Calculated properties

Crystal, Space group, System, Method, Remark, Result, observed
Mg3CdSe4, P-43m, "Sb substituting for Se, 1 in 16", r2SCAN, -, a-axis lattice constant 6.028 Å; mean distance between the dopant and its 4 nearest neighbours 2.795 Å; relative change in volume per atom 1.794 %, -
orthorhombic Au2BaP4, Fddd, "Sb_P, 1 in 16", r2SCAN, -, a-axis lattice constant 6.486 Å; cell length b 9.160 Å; length of lattice vector c 22.44 Å; mean distance between the dopant and its 3 nearest neighbours 2.569 Å; relative change in volume per atom 2.135 %, -
trigonal Sn2Ti4CP, P-3m1, "Si_C, 1 in 4", r2SCAN, -, a-axis lattice constant 3.346 Å; length of lattice vector c 13.99 Å; mean distance between the dopant and its 6 nearest neighbours 2.406 Å; relative change in volume per atom 3.488 %, -
PdAu2Sn3, R-3c, -, r2SCAN, -, a-axis lattice constant 7.347 Å; length of lattice vector c 16.83 Å, -
2H-CuYO2, -, "Ta_Y, 25% Ta", r2SCAN, -, a-axis lattice constant 3.526 Å; length of lattice vector c 10.96 Å; mean distance between the dopant and its 6 nearest neighbours 2.114 Å; relative change in volume per atom -3.655 %, -
monoclinic Sn6Au3Ni2Co, C2/m, -, r2SCAN, -, a-axis lattice constant 12.75 Å; cell length b 4.122 Å; length of lattice vector c 8.886 Å; β angle of the conventional unit cell 92.25 degrees, -
orthorhombic ordered Mg0.5Zn0.5O, Pmm2, "Ag_Zn (site 2 of 3), 1 in 8", r2SCAN, -, a-axis lattice constant 3.242 Å; cell length b 6.502 Å; length of lattice vector c 9.139 Å; mean distance between the dopant and its 4 nearest neighbours 2.206 Å; relative change in volume per atom 1.892 %, -
tetragonal gadolinium vanadate (GdVO4), I41/amd, "Ba_Gd, 1 in 6", PBEsol, -, a-axis lattice constant 7.276 Å; length of lattice vector c 6.371 Å; mean distance between the dopant and its 8 nearest neighbours 2.561 Å; relative change in volume per atom 3.760 %, -
beta-silver gallium oxide, -, -, HSE06, -, a-axis lattice constant 5.605 Å; cell length b 7.150 Å; length of lattice vector c 5.514 Å; ρ_calc 6.301 g/cc; average nearest-neighbour interatomic distance 1.967 Å; minimum distance between any two atoms 1.839 Å, "a = 5.562, b = 7.147, c = 5.469 Å (293 K, diffraction, on the paper's own axes)"
YIrAl4Si2, P4/mmm, "Zn substituting for Al, 1 in 16", r2SCAN, -, a-axis lattice constant 4.150 Å; length of lattice vector c 8.193 Å; mean distance between the dopant and its 9 nearest neighbours 2.751 Å; relative change in volume per atom -0.143 %, -
MnPt2Sn4, R-3m, "Co substituting for Pt, 1 in 8", r2SCAN, -, a-axis lattice constant 4.340 Å; length of lattice vector c 27.36 Å; mean distance between the dopant and its 8 nearest neighbours 2.653 Å; relative change in volume per atom -1.592 %, -
hexagonal Rh3BaGe2, P6/mmm, "Al_Ge, 1 in 12", r2SCAN, -, a-axis lattice constant 5.874 Å; length of lattice vector c 3.674 Å; mean distance between the dopant and its 6 nearest neighbours 2.534 Å; relative change in volume per atom 0.043 %, -
ζ′-SnAu5, -, "Cu_Au (next to 10 Au and 2 Sn), 1 in 20", r2SCAN, "doubtful: the k-mesh, or the interpolation on it, may be too coarse", a-axis lattice constant 5.094 Å; length of lattice vector c 14.55 Å, -
LiAgCl2, P-4m2, -, HSE06, -, a-axis lattice constant 4.053 Å; length of lattice vector c 5.832 Å, -
tetragonal Ga2In2BAs5, I-4m2, "P_As (next to 4 Ga), 1 in 25", r2SCAN, -, a-axis lattice constant 3.958 Å; length of lattice vector c 29.10 Å; mean distance between the dopant and its 4 nearest neighbours 2.375 Å; relative change in volume per atom -0.472 %, -
cubic cesium hexafluorocobaltate(IV) (Cs2CoF6), Fm-3m, -, r2SCAN, -, a-axis lattice constant 8.911 Å, a = 8.914 Å (diffraction)
orthorhombic Pb8SSe6Te, Cmmm, -, r2SCAN, -, a-axis lattice constant 8.762 Å; cell length b 24.81 Å; length of lattice vector c 4.378 Å, -
orthorhombic Cr5B6, Cmmm, "Fe_Cr (site 2 of 3), 1 in 20", PBEsol, -, a-axis lattice constant 2.913 Å; cell length b 20.67 Å; length of lattice vector c 2.885 Å; mean distance between the dopant and its 7 nearest neighbours 2.128 Å; relative change in volume per atom -0.096 %, -
monoclinic C6NH6Br3, P21/m, "I_Br (site 1 of 3), 1 in 6", r²SCAN+D3(BJ), -, a-axis lattice constant 8.420 Å; cell length b 6.528 Å; length of lattice vector c 8.507 Å; mean nearest-neighbor distance dNN of the dopant site 2.100 Å; relative change in volume per atom 2.191 %, -
orthorhombic SnPt3La2Si4, C222, "Pb_Si (site 2 of 3), 1 in 12", r2SCAN, -, a-axis lattice constant 6.198 Å; cell length b 6.206 Å; length of lattice vector c 10.23 Å; mean distance between the dopant and its 4 nearest neighbours 2.677 Å; relative change in volume per atom 2.696 %, -
cubic Al2Y6C, Fm-3m, -, r2SCAN, -, a-axis lattice constant 9.705 Å; ρ_calc 4.356 g/cc; average nearest-neighbour interatomic distance 2.618 Å; minimum distance between any two atoms 2.385 Å, -
rhombohedral nickel carbide (Ni3C), R-3c, "Be_Ni, 1 in 24", r2SCAN, -, a-axis lattice constant 4.550 Å; length of lattice vector c 12.78 Å; mean distance between the dopant and its 2 nearest neighbours 1.887 Å; relative change in volume per atom -0.461 %, -
rhombohedral Sr2SbBr, R-3m, -, r2SCAN, -, a-axis lattice constant 4.804 Å; length of lattice vector c 22.26 Å, -
tetragonal CoRuSrAs2, I-4m2, "K_Sr, 1 in 5", r2SCAN, -, a-axis lattice constant 3.955 Å; length of lattice vector c 12.32 Å; mean distance between the dopant and its 16 nearest neighbours 3.496 Å; relative change in volume per atom 1.051 %, -
tetragonal MgCs2Cl4, I4/mmm, -, HSE06, -, a-axis lattice constant 5.131 Å; length of lattice vector c 17.02 Å; ρ_calc 3.201 g/cc; average nearest-neighbour interatomic distance 2.815 Å; mean nearest-neighbor distance dNN(Cl) 2.529 Å, -
orthorhombic Cd8SSe2Te5, Pmm2, "Sb_Te (site 1 of 3), 1 in 10", r2SCAN, -, a-axis lattice constant 4.455 Å; cell length b 18.11 Å; length of lattice vector c 6.387 Å; mean distance between the dopant and its 4 nearest neighbours 2.764 Å; relative change in volume per atom -0.204 %, -
cubic ordered Hg0.75Zn0.25S, P-43m, -, r2SCAN, -, a-axis lattice constant 5.786 Å, -
WRh8, I4/mmm, -, r2SCAN, -, a-axis lattice constant 8.101 Å; length of lattice vector c 3.814 Å; ρ_calc 13.36 g/cc; average nearest-neighbour interatomic distance 2.659 Å; mean separation ⟨d⟩ between rhodium and its 12 closest neighbors 2.703 Å, -
monoclinic In2Sc3Se6, C2/m, -, r2SCAN, -, a-axis lattice constant 6.764 Å; cell length b 11.71 Å; length of lattice vector c 7.493 Å; ρ_calc 4.924 g/cc; average nearest-neighbour interatomic distance 2.754 Å; β angle of the conventional unit cell 107.6 degrees, -
cubic Rh6Mn2B, Fm-3m, -, r2SCAN, -, a-axis lattice constant 7.838 Å; ρ_calc 10.18 g/cc; average nearest-neighbour interatomic distance 2.196 Å; minimum distance between any two atoms 2.031 Å, -
rhombohedral InKH, R-3m, -, PBEsol, -, a-axis lattice constant 5.075 Å; length of lattice vector c 20.72 Å; ρ_calc 3.340 g/cc; average nearest-neighbour interatomic distance 2.187 Å; minimum distance between any two atoms 1.917 Å, -
AgC4N3, Ima2, "Pd substituting for Ag, 1 in 4", rVV10, -, a-axis lattice constant 8.578 Å; cell length b 9.973 Å; length of lattice vector c 5.609 Å; mean distance between the dopant and its 3 nearest neighbours 2.075 Å; relative change in volume per atom -2.386 %, -